DFT results

Within r2SCAN+SOC, a neutral magnesium vacancy (V(Mg)) in tetragonal Ag1 Au2 Mg2 Sc2 Zn1 (space group P4̄m2) (32-atom host supercell, chemical potentials taken from the elemental phases) (remark: doubtful: it includes the strain energy of another functional's geometry) is found to have a defect formation enthalpy ΔHf of 1.7 eV.

Within PET-MAD-S 1.6 (machine-learned potential), the (100) surface of MgHg4SeTe4 (space group Imm2) (6.8 Å film) is found to have a surface energy γ of 0.2 J m⁻².

A neutral Ti interstitial in Ti8CO4 (space group P-4m2) (26-atom cell, from the pure elements) was studied in LDA (remark: doubtful: it includes the strain energy of another functional's geometry), where its defect formation enthalpy ΔHf equals 4.2 eV.

LuCoO₃ perovskite (space group Pnma) was studied in TM, where its computed smallest valence-to-conduction band gap at the same k-point equals 0.863 eV.

The (010) surface of K2BC3N3 (space group Fdd2) (13.3 Å film) was studied in HSE, where its mean NN distance equals 1.575 Å, its vertical distance between the film's topmost and bottommost nuclei equals 12.34 Å and its shortest interatomic distance equals 1.168 Å.

Within r2SCAN+SOC, a neutral boron interstitial defect (Bᵢ) in orthorhombic N1 Nb3 Si1 (space group Cmcm) (30-atom supercell) is found to have an electronic density of states near the Fermi level (within about 0.4 eV) of 0.445 states/eV per atom.

Within r²SCAN, the (0001) surface of Ru (space group R-3m) (4.3 Å film) is found to have an electronic density of states near the Fermi level (within about 0.2 eV) of 1.295 states/eV per atom.

The (110) facet of tetragonal Fe1 Rh2 Ti3 (space group P4/mmm) (6.2 Å thick) was studied in HISS (remark: doubtful: it includes the strain energy of another functional's geometry), where its surface energy γ equals 2.6 J m⁻².

Cs substituting for Ba in Ba2Se3 (space group Cmc21) (1 in 12) was studied in r²SCAN, where its lattice parameter a equals 8.669 Å, its lattice constant b equals 9.065 Å, its cell parameter along the c axis equals 8.554 Å, its ⟨d⟩ from the doped site to its 7 NNs equals 3.569 Å and its relative change in mean atomic volume equals 0.495 %.

Within HSE, the (112̄0) facet of rhombohedral In1 O1 Sc1 (space group R3̄m) (10.3 Å thick) (remark: doubtful: it includes the strain energy of another functional's geometry) is found to have a surface energy γ of 0.9 J m⁻².

Within HSE, the (110) facet of tetragonal Pb3 S2 Se2 Sn1 (space group P4/mmm) (6.0 Å thick) is found to have a computed smallest valence-to-conduction band gap at the same k-point of 1.987 eV.

Within r²SCAN, the (101) facet of tetragonal Ga3 Mn1 Ni2 (space group P4/mmm) (10.5 Å thick) is found to have an electronic density of states near the Fermi level (within about 0.2 eV) of 0.491 states/eV per atom, a spin polarization near EF of 10.77 % and a largest local spin magnetic moment μ_spin of 3.930 μ_B.

Within GGA-PBEsol, a neutral sulfur vacancy (V(S)) in orthorhombic Li1 S1 Se1 Tl1 (space group I2₁2₁2₁) (32-atom host supercell, chemical potentials taken from the elemental phases) is found to have a defect formation enthalpy ΔHf of 1.3 eV.

An indium-for-magnesium substitution (In(Mg)) in cubic Ba2 Mg1 O6 U1 (space group Fm3̄m) (1 in every 4 substituted) was studied in r²SCAN, where its cell spin magnetic moment equals 1 μ_B and its largest local spin magnetic moment μ_spin equals 0.305 μ_B.

A cadmium-for-copper substitution (Cd(Cu)) (site 2 of 2) in tetragonal Cu2 In2 Ni1 Pd1 Zr2 (space group P4̄m2) (1 in every 8 substituted) was studied in GGA-PBEsol, where its energy of substitution equals 0.3 eV.

Within mBEEF, the (010) facet of orthorhombic Al5 Rh6 Ti1 (space group Cmmm) (6.3 Å thick) is found to have a WF of 4.9 eV.

Within HSE, a sodium-for-hafnium substitution (Na(Hf)) in cubic Hf₃N₄ (1 in every 12 substituted) is found to have a computed largest energy gap near the Fermi level of 2.264 eV and a computed HOMO-LUMO gap of 0.000 eV. As measured, undoped Hf3N4 (I-43d) has a band gap of 2.05 eV (soft X-ray absorption and emission spectroscopy).

tetragonal Hg5 Se1 Te4 (space group I4̄) was studied in vdW-DF-cx, where its computed band gap equals 0.0 eV.

Within rev-vdW-DF2, a phosphorus-for-nitrogen substitution (P(N)) in tetragonal As3 In4 N1 (space group P4̄m2) (1 in every 4 substituted) is found to have a computed HOMO-LUMO gap of 0.000 eV.

Within r²SCAN, monoclinic Fe1 H2 O5 P1 (space group C2/c) (remark: not the ground state) is found to have a largest local spin magnetic moment μ_spin of 4.067 μ_B.

The (100) surface of FeHgO (space group C2/m) (4.3 Å film) was studied in LDA+U (remark: doubtful: it includes the strain energy of another functional's geometry), where its surface energy γ equals 0.8 J m⁻².

Within DD-RSH-CAM, triclinic Cd1 Mg3 Te6 Zn2 (space group P1) is found to have a computed largest energy gap near the Fermi level of 2.711 eV and a computed HOMO-LUMO gap of 2.711 eV.

A sheet of PdF4 was studied in HSE, where its computed largest energy gap near the Fermi level equals 0.805 eV and its computed HOMO-LUMO gap equals 0.805 eV.

Within r²SCAN, a mercury-for-silver substitution (Hg(Ag)) in tetragonal Ag2 S4 Sn1 Zn1 (space group I4̄2m) (1 in every 8 substituted) is found to have an energy of substitution of 1.0 eV.